With PBE, we obtain for O5 W1 Zr1 [Pmm2] (at 20 GPa) a lattice constant a of 3.723 Å, a lattice constant b of 7.183 Å, a lattice constant c of 6.247 Å, a density of 7.059 g/cm³, a mean distance to the nearest neighbour of 1.880 Å and a shortest distance from Zr to its first shell of neighbours of 1.940 Å.

With PBEsol, we obtain for As1 In1 Ni6 [P4/mmm] a lattice constant a of 3.613 Å, a lattice constant c of 7.199 Å, a density of 9.572 g/cm³, a mean distance to the nearest neighbour of 2.494 Å, a shortest distance from In to its first shell of neighbours of 2.555 Å and a longest distance from In to its first shell of neighbours of 2.629 Å.

Calculations on K2TaNbO6 [P4/mmm] with PBE yield a lattice constant a of 4.027 Å, a lattice constant c of 8.054 Å, a density of 5.696 g/cm³, a mean distance to the nearest neighbour of 2.178 Å, a shortest distance from K to its first shell of neighbours of 2.840 Å and a longest distance from K to its first shell of neighbours of 2.855 Å.

Calculations on InGaAl4Sb6 [P3m1] (+1.6% biaxial strain in the (0001) plane) with PBE yield a lattice constant a of 4.523 Å, a lattice constant c of 21.62 Å, a density of 4.435 g/cm³, a mean distance to the nearest neighbour of 2.711 Å, a shortest distance from Sb to its first shell of neighbours of 2.686 Å and a longest distance from Sb to its first shell of neighbours of 2.863 Å.

With PBE, we obtain for RbNbF3 [Pm-3m] (at 4 GPa) a lattice constant a of 4.293 Å, a density of 4.938 g/cm³, a mean distance to the nearest neighbour of 2.325 Å, a shortest distance from F to its first shell of neighbours of 2.147 Å, a longest distance from F to its first shell of neighbours of 2.147 Å and a change in volume of -4.959 %.

Calculations on Mg2Zn2SeTe3 [Pm] (+2% biaxial strain in the (001) plane) with PBEsol yield a lattice constant a of 7.618 Å, a lattice constant b of 4.413 Å, a lattice constant c of 7.508 Å, a density of 4.480 g/cm³, a mean distance to the nearest neighbour of 2.624 Å and a shortest distance from Se to its first shell of neighbours of 2.550 Å.

With PBE+D3(BJ), we obtain for Mo2 Nb2 S1 Se7 [P3m1] a lattice constant a of 3.333 Å, a lattice constant c of 25.03 Å, a density of 6.639 g/cm³, a mean distance to the nearest neighbour of 2.537 Å, a shortest distance from Se to its first shell of neighbours of 2.536 Å and a longest distance from Se to its first shell of neighbours of 2.591 Å.

Calculations on Ir1 La1 Si3 [I4mm] (-0.75% equibiaxial strain in (110)) with r²SCAN yield a lattice constant a of 4.285 Å, a lattice constant c of 9.794 Å, a density of 7.674 g/cm³, a mean distance to the nearest neighbour of 2.531 Å, a shortest distance from Si to its first shell of neighbours of 2.375 Å and a longest distance from Si to its first shell of neighbours of 2.596 Å. When unstrained Ir1 La1 Si3 (BaNiSn3 type, I4mm) is measured, a = 4.278, c = 9.831 Å (powder x-ray diffraction).

Calculations on Al1 Ga1 P2 [P3m1] (under uniaxial strain of +0.8% in the [0001] direction) with PBE yield a lattice constant a of 3.877 Å, a lattice constant c of 6.433 Å, a density of 3.146 g/cm³, a mean distance to the nearest neighbour of 2.382 Å, a shortest distance from P to its first shell of neighbours of 2.378 Å and a longest distance from P to its first shell of neighbours of 2.403 Å.

With PBEsol, we obtain for C5 Hf2 W1 Zr2 [R-3m] (+1% equibiaxial strain in (0001)) a lattice constant a of 3.262 Å, a lattice constant c of 39.40 Å, a density of 10.75 g/cm³, a mean distance to the nearest neighbour of 2.280 Å, a shortest distance from Zr to its first shell of neighbours of 2.321 Å and a longest distance from Zr to its first shell of neighbours of 2.332 Å.

With PBE+U, we obtain for Al3 Gd2 Ge4 [Cmce] a lattice constant a of 6.120 Å, a lattice constant b of 14.81 Å and a lattice constant c of 7.903 Å. In experiments on Al3 Gd2 Ge4 (Cmce), a = 5.958, b = 14.864, c = 7.762 Å (polycrystal, X-ray powder diffraction, on the paper's own axes).

With PBEsol, we obtain for Ca1 O6 Sr1 Ti2 [Imm2] a lattice constant a of 5.457 Å, a lattice constant b of 7.671 Å, a lattice constant c of 5.482 Å, a density of 4.623 g/cm³ and a mean distance to the nearest neighbour of 2.025 Å.

Calculations on B1 Ga1 Mn1 O4 [Ccc2] with PBE+U yield a lattice constant a of 8.167 Å, a lattice constant b of 14.98 Å and a lattice constant c of 5.822 Å.

Calculations on Sn2Si3C5 [Cm] (-1.2% uniaxial strain along [010]) with PBE yield a lattice constant a of 10.88 Å, a lattice constant b of 3.245 Å, a lattice constant c of 8.110 Å, a density of 5.059 g/cm³, a mean distance to the nearest neighbour of 1.950 Å and a shortest distance from C to its first shell of neighbours of 1.874 Å.

Calculations on MnFeNi6 [P4/mmm] with PBE yield a lattice constant a of 3.559 Å, a lattice constant c of 7.115 Å, a density of 8.531 g/cm³ and a mean distance to the nearest neighbour of 2.500 Å.

With rev-vdW-DF2, we obtain for Sb2 Se2 Te1 [R-3m] a lattice constant a of 4.150 Å, a lattice constant c of 29.00 Å, a density of 6.094 g/cm³ and a mean distance to the nearest neighbour of 2.903 Å. When it is measured, a = 4.115 Å (tetradymite type).

Calculations on Mo2 S7 Se1 W2 [P3m1] (+2% equibiaxial strain in (0001)) with PBE+D3(BJ) yield a lattice constant a of 3.230 Å, a lattice constant c of 24.20 Å, a density of 6.556 g/cm³, a mean distance to the nearest neighbour of 2.428 Å, a shortest distance from Se to its first shell of neighbours of 2.534 Å and a longest distance from Se to its first shell of neighbours of 2.534 Å.

With PBE+D3(BJ), we obtain for Hf2 Pt1 S8 Sn1 [P2/m] (under uniaxial strain of -2.4% in the [100] direction) a lattice constant a of 6.084 Å, a lattice constant b of 3.624 Å, a lattice constant c of 11.27 Å, a density of 6.195 g/cm³, a mean distance to the nearest neighbour of 2.467 Å and a shortest distance from Hf to its first shell of neighbours of 2.508 Å.

Calculations on Ga4 S2 Se1 Te1 [P3m1] (-0.8% equibiaxial strain in (0001)) with PBE+D3(BJ) yield a lattice constant a of 3.744 Å, a lattice constant c of 15.90 Å, a density of 4.726 g/cm³, a mean distance to the nearest neighbour of 2.444 Å, a shortest distance from Se to its first shell of neighbours of 2.475 Å and a longest distance from Se to its first shell of neighbours of 2.475 Å.

Calculations on Cl1 I1 Tl2 [Amm2] (-0.8% equibiaxial strain in (001)) with rev-vdW-DF2 yield a lattice constant a of 4.981 Å, a lattice constant b of 4.489 Å, a lattice constant c of 12.55 Å, a density of 6.761 g/cm³, a mean distance to the nearest neighbour of 3.142 Å and a shortest distance from I to its first shell of neighbours of 3.294 Å.

Calculations on Ag2 Au1 Cl3 [P-3m1] with PBEsol yield a lattice constant a of 3.911 Å, a lattice constant c of 9.138 Å, a density of 7.121 g/cm³ and a mean distance to the nearest neighbour of 2.721 Å.

Calculations on a freestanding sheet of As₂Te₃ (arsenic tritelluride) (uniaxial strain of -0.75% parallel to the shortest primitive vector) with PBEsol yield a lattice constant a of 3.944 Å, a lattice constant b of 10.01 Å, a mean distance to the nearest neighbour of 2.712 Å, a height between the outermost atoms of 5.995 Å, a shortest distance from As to its first shell of neighbours of 2.636 Å and a longest distance from As to its first shell of neighbours of 2.922 Å.

Calculations on Se5 Ta1 V1 [I4mm] (at 4 GPa) with PBEsol yield a lattice constant a of 6.579 Å, a lattice constant c of 10.61 Å, a density of 4.532 g/cm³, a mean distance to the nearest neighbour of 2.275 Å, a shortest distance from Ta to its first shell of neighbours of 2.303 Å and a longest distance from Ta to its first shell of neighbours of 2.415 Å.

With PBEsol, we obtain for Sn5Ge3Si4 [P3m1] a lattice constant a of 4.181 Å, a lattice constant c of 20.94 Å, a density of 4.838 g/cm³ and a mean distance to the nearest neighbour of 2.515 Å.

With PBEsol, we obtain for As1 Ga1 In1 P1 [P3m1] (under uniaxial strain of -3% in the [0001] direction) a lattice constant a of 4.092 Å, a lattice constant c of 19.55 Å, a density of 5.104 g/cm³, a mean distance to the nearest neighbour of 2.433 Å, a shortest distance from In to its first shell of neighbours of 2.506 Å and a longest distance from In to its first shell of neighbours of 2.596 Å.

With PBE+D3(BJ), we obtain for Ga3 In1 S1 Se3 [P3m1] a lattice constant a of 3.787 Å, a lattice constant c of 15.97 Å, a density of 4.962 g/cm³, a mean distance to the nearest neighbour of 2.490 Å, a shortest distance from S to its first shell of neighbours of 2.404 Å and a longest distance from S to its first shell of neighbours of 2.404 Å.

With PBE+D3(BJ), we obtain for Hf1 S4 Sn1 [P3m1] (-2% equibiaxial strain in (0001)) a lattice constant a of 3.562 Å, a lattice constant c of 11.80 Å, a density of 5.450 g/cm³, a mean distance to the nearest neighbour of 2.542 Å, a shortest distance from Hf to its first shell of neighbours of 2.532 Å and a longest distance from Hf to its first shell of neighbours of 2.534 Å.

Calculations on Cd5ZnS3Se3 [P3m1] (-1% biaxial strain in the (0001) plane) with r²SCAN yield a lattice constant a of 4.142 Å, a lattice constant c of 20.86 Å, a density of 5.145 g/cm³, a mean distance to the nearest neighbour of 2.523 Å, a shortest distance from Cd to its first shell of neighbours of 2.533 Å and a longest distance from Cd to its first shell of neighbours of 2.646 Å.

With PBE+U, we obtain for Sr3GdRhO6 [R-3c] a lattice constant a of 9.891 Å and a lattice constant c of 11.51 Å. Experiment gives Sr3GdRhO6 (R-3c) a = 9.784, c = 11.42 Å (powder XRD).

With LDA, we obtain for Mo1 Nb1 Si8 W2 [P2/m] a lattice constant a of 6.405 Å, a lattice constant b of 3.200 Å, a lattice constant c of 8.507 Å, a density of 8.029 g/cm³, a mean distance to the nearest neighbour of 2.602 Å and a β of the conventional cell of 112.1 °.

With PBE, we obtain for La1 Li1 O4 V1 [P4/nmm] (non-spin-polarized) a lattice constant a of 3.817 Å, a lattice constant c of 11.49 Å, a density of 5.172 g/cm³ and a mean distance to the nearest neighbour of 2.024 Å.

Calculations on ZrGeO₄ (zirconium germanate) [Cmmm] (at 4.5 GPa) with PBEsol yield a lattice constant a of 6.490 Å, a lattice constant b of 6.626 Å, a lattice constant c of 3.046 Å, a density of 5.777 g/cm³, a mean distance to the nearest neighbour of 1.928 Å and a shortest distance from Zr to its first shell of neighbours of 2.050 Å.